First-principles data

Q: What does PBE+D4 give for InGaO₃ (space group Cm, no. 8) (remark: doubtful)?
A: The m_h* (harmonic average over directions) is 1.799 m₀.

Q: What does PET-OMAD-S (machine-learned potential) give for ordered Ta₀.₄Nb₀.₆P (space group R-3m, no. 166)?
A: The bulk modulus B is 175 GPa.

Q: What does MS2 give for Pb₂CrMoO₈ (space group I-4m2, no. 119) (remark: doubtful: it includes the strain energy of another functional's geometry)?
A: The formation enthalpy is -1.65 eV/atom.

Task: estimate the PET-OMAD-S (machine-learned potential) result for GaAl₂AsSb₂ (space group P3m1, no. 156) (remark: without LO-TO splitting).
Answer: highest-frequency Γ mode without LO–TO splitting 327 cm-1

Q: What does PET-MAD-S 1.6 (machine-learned potential) give for ScGaAl₂Sb₄ (space group Cm, no. 8)?
A: The average volume per atom is 31.1 A^3/atom.

Q: What does GGA-PBEsol give for osbornite (titanium nitride)?
A: The near-Fermi-level density of states (DOS, window half-width ≈ 0.2 eV) is 0.405 states/eV per atom.

Task: estimate the SevenNet-l3i5 (machine-learned potential) result for Pb3NbZr2O9 (space group Cmmm) (at 12 GPa).
Answer: average volume per atom 13.7 A^3/atom

Experiment gives unstrained AlN (wurtzite, P63mc) a band gap of 6.28 eV (300 K).
Task: estimate the HSE06@PBE result for wurtzite AlN (space group P63mc) (+3.38% shear strain between [1-100] and [0001]).
Answer: computed minimum direct energy gap 5.487 eV

Experiment gives BiI (C2/m) a = 14.213, b = 4.423, c = 19.939 Å (single crystal, 295 K, single-crystal X-ray diffraction, on the paper's own axes).
Q: What does r2SCAN+D3(BJ) give for β-bismuth monoiodide (+1.2% (100) biaxial strain)?
A: The a is 14.67 Å, the b lattice parameter is 4.430 Å, the c-axis lattice parameter is 10.74 Å, the density is 6.730 g/cm³, the average nearest-neighbor distance is 3.087 Å and the shortest Bi nearest-neighbour distance is 3.038 Å.

Q: What does HSE03 give for Ge₂As₂Te₅ (space group P-3m1, no. 164) ((0001)-plane biaxial strain: +2.4%, cell clamped out of plane)?
A: The computed minimum direct energy gap is 0.599 eV.

Experiment gives ScFeGe (P-62m) a = 6.547 Å.
Q: What does GGA-PBE give for ScFeGe (space group P-62m)?
A: The a is 6.482 Å, the c-axis lattice parameter is 3.966 Å, the density is 5.988 g/cm³, the average nearest-neighbor distance is 2.583 Å, the shortest Fe nearest-neighbour distance is 2.470 Å and the longest Fe–X distance (X = first-shell neighbor) is 2.574 Å.

Q: What does GGA-PBEsol give for MgCoO₂ (space group Pmn2₁, no. 31)?
A: The average volume per atom is 11.6 A^3/atom.

Task: estimate the r²SCAN result for a sheet of PdNb₂Se₆.
Answer: computed band gap 0.00 eV

Task: estimate the GGA-PBE result for SiC (silicon carbide) (space group Pm, no. 6).
Answer: minimum nearest-neighbour distance for Si 1.916 Å

Task: estimate the DFT-LDA result for WMoN (space group R3m, no. 160) (in the TaMoN lattice).
Answer: near-Fermi-level density of states (DOS, window half-width ≈ 0.2 eV) 0.569 states/eV per atom and ⟨v_F⟩ 4.020 10⁵ m/s

Task: estimate the GGA-PBEsol result for TaNbRu6 (space group P4/mmm) (-0.75% uniaxial strain along [100]).
Answer: average volume per atom 14.3 A^3/atom

Task: estimate the PET-OMat-S (machine-learned potential) result for Co3Pd (space group Imm2) (-1.2% biaxial strain in the (010) plane).
Answer: E_strain 4.016 meV atom⁻¹ and average in-plane stress (σ_xx + σ_yy)/2 (tensile > 0) -4.559 GPa

Task: estimate the SevenNet-l3i5 (machine-learned potential) result for IrCu6Al (space group R-3m).
Answer: lowest q = 0 optical phonon frequency ν_opt (minus sign if imaginary) 56.74 cm-1

Task: estimate the PET-OMat-S (machine-learned potential) result for Ti₂TaMoRu₄ (space group P4/mmm, no. 123).
Answer: bulk modulus B 221 GPa

Task: estimate the DFT-LDA result for PtPd2NiSi4 (space group Pm).
Answer: near-Fermi-level density of states (DOS, window half-width ≈ 0.2 eV) 0.273 states/eV per atom

Q: What does MACE-MPA-0 (machine-learned potential) give for TiSi (titanium monosilicide) (space group Cmmm, no. 65) (-1% (010) biaxial strain)?
A: The average volume per atom is 14.4 A^3/atom.

Q: What does GGA-PBEsol give for NbCo (space group Pm-3m)?
A: The stiffness matrix element C12 is 182.4 GPa, the stiffness matrix element C44 is 65.82 GPa, the largest local spin magnetic moment μ_spin is 1.364 μ_B, the Voigt-Reuss-Hill Poisson ratio ν_VRH is 0.385, the longitudinal acoustic velocity (polycrystalline average) is 5.535 km s⁻¹ and the polycrystalline transverse sound velocity is 2.396 km s⁻¹.

Q: What does HSEsol give for ordered Na₀.₅Li₀.₅S (space group P3m1, no. 156)?
A: The computed band gap is 2.21 eV.

Q: What does PW91 give for Li₂HfWO₆ (space group R3, no. 146) (remark: doubtful)?
A: The effective mass of electrons is 1.23 m₀.